Computed values

When AlLuH₆ [R-3m] is calculated with DFT-HSE06, the calculated smallest direct gap is 3.804 eV. When CaNa₂Br₄ [I4/mmm] is calculated with evGW@r2SCAN, the calculated smallest direct gap is 6.896 eV. We ran DFT-PBEsol on Tl₃RbCs₂I₆ [C2/m] (-2.4% (001) biaxial strain) and found that its calculated smallest direct gap is 2.977 eV. We ran HSE06+D3 on tetradymite-type Bi₂Te₂Se [R-3m] (+4.5% [11-20] uniaxial strain) and found that its calculated smallest direct gap is 0.381 eV, its energy relative to the unstrained cell is 11.95 meV/atom and its uniaxial stress, positive in tension is 2.502 GPa. Experiment gives Bi2Te2Se (R-3m) a band gap of 0.3 eV (n-type). We ran HSE12 on Zn₂MgPbTe₄ [P3m1] and found that its calculated smallest direct gap is 2.251 eV, its hole mass (harmonic mean over directions) is 0.540 m_e and its median energy of the optical transitions is 4.953 eV. We ran DFT-HSE06 on InAl₅Rb₄ [Imm2] (+1% (001) biaxial strain) and found that its calculated smallest direct gap is 0.642 eV. We ran DD-RSH-CAM on anatase (TiO₂) (sheared by +2.25% between the [001] and [110] axes) and found that its calculated smallest direct gap is 4.950 eV. As measured, unstrained TiO2 (anatase, I41/amd) has a smallest direct gap of 3.5 eV. When N [Immm] (under 3 GPa) is calculated with rev-vdW-DF2, the calculated smallest direct gap is 6.868 eV. Experiment gives N2 (Pa-3) an optical gap of 8.5 eV (film, 6 K, VUV absorption). We ran GW (G₀W₀@PBE) on CsSrH3 [Pm-3m] (+1% uniaxial strain along [001]) and found that its calculated smallest direct gap is 4.882 eV. When TiCs₂ClBr₅ [I4mm] is calculated with DFT (LDA), the calculated smallest direct gap is 1.447 eV. When 87R-SiC (+0.8% (0001) biaxial strain) is calculated with DFT-HSE06, the calculated smallest direct gap is 4.099 eV, the energy relative to the unstrained cell is 2.546 meV/atom and the mean in-plane stress, positive in tension is 4.881 GPa. As measured, unstrained SiC (3C, F-43m) has a smallest direct gap of 6.0 eV (298 K). When CdLa₂BaS₅ [I4/mcm] is calculated with vdW-DF-C09, the calculated smallest direct gap is 1.037 eV. We ran WC on SnCa₂O₄ [Pbam] (-1.5% (001) biaxial strain) and found that its calculated smallest direct gap is 2.878 eV. When unstrained SnCa2O4 (Pbam) is measured, the band gap is 5.05 eV. When C26H18N4Ni [Cmc21] (at 6 GPa) is calculated with DFT-HSE06, the calculated smallest direct gap is 1.758 eV and the hole mass (harmonic mean over directions) is 1.221 m_e. When Na2SnH5F [I4mm] is calculated with DFT-r2SCAN, the calculated smallest direct gap is 0.935 eV. We ran rev-vdW-DF2 on IBr₃ [P-1] (under 3 GPa) and found that its calculated smallest direct gap is 0.633 eV. We ran DFT-r2SCAN on Cd2Nb2O7 [C2/m] and found that its calculated smallest direct gap is 3.743 eV. We ran DFT-HSE06 on SnCa₂I₆ [R-3m] and found that its calculated smallest direct gap is 2.842 eV. When CTe₂ [P4₂/mnm] is calculated with LAK, the calculated smallest direct gap is 1.795 eV. We ran DD-PBE0 on K2CaCl4 [I4/mmm] (on the lattice of K2CaBr4) and found that its calculated smallest direct gap is 8.037 eV. We ran DFT-HSE06 on TiZnBr₆ [R-3] and found that its calculated smallest direct gap is 2.286 eV. We ran HSEsol on a freestanding sheet of Mo₂S₃Te and found that its calculated smallest direct gap is 2.083 eV. We ran r2SCAN+D3(BJ) on Au₂CaGeS₂Se₂ [C2] (-1.2% (100) biaxial strain) and found that its calculated smallest direct gap is 1.577 eV. We ran DFT-HSE06 on SnIrTiLi [F-43m] and found that its calculated smallest direct gap is 2.242 eV, its hole mass (harmonic mean over directions) is 0.684 m_e, its shear modulus (Hill average) is 80.89 GPa, its Young's modulus (Hill average) is 208.5 GPa, its elastic constant C11 is 236.6 GPa and its elastic constant C12 is 128.6 GPa. We ran DFT-r2SCAN on Cu2Ga2SSe3 [P1] and found that its calculated smallest direct gap is 0.714 eV. Measurements on CuGaS0.5Se1.5 (alloy, I-42d) find an optical gap of 1.67 eV (absorption). We ran B3PW91 on BiSbSi2O7 [C2] and found that its calculated smallest direct gap is 3.774 eV and its median energy of the optical transitions is 9.173 eV. When Ga₄As₃P [P-43m] is calculated with DFT-HSE06, the calculated smallest direct gap is 1.646 eV. Experiment gives Ga4As3P (alloy, F-43m) a band gap of 1.72 eV (film, photoluminescence). When Ga₈As₇Sb [I-42m] is calculated with GLLB-SC, the calculated smallest direct gap is 0.727 eV. When Cu₂SiS₂Te [Imm2] is calculated with DFT-HSE06, the calculated smallest direct gap is 1.915 eV. When Ga₂AlCu₄BS₈ [C2] is calculated with DFT-HSE06, the calculated smallest direct gap is 2.792 eV. When a sheet of SnSe (+1.5% biaxial strain in its plane) is calculated with WC, the calculated smallest direct gap is 0.794 eV. When chalcopyrite ZnGeP₂ [I-42d] (+3% [110] uniaxial strain) is calculated with DFT-PBEsol, the calculated smallest direct gap is 0.933 eV. In the lab, unstrained ZnGeP2 (chalcopyrite, I-42d) shows a smallest direct gap of 2.37 eV (298 K).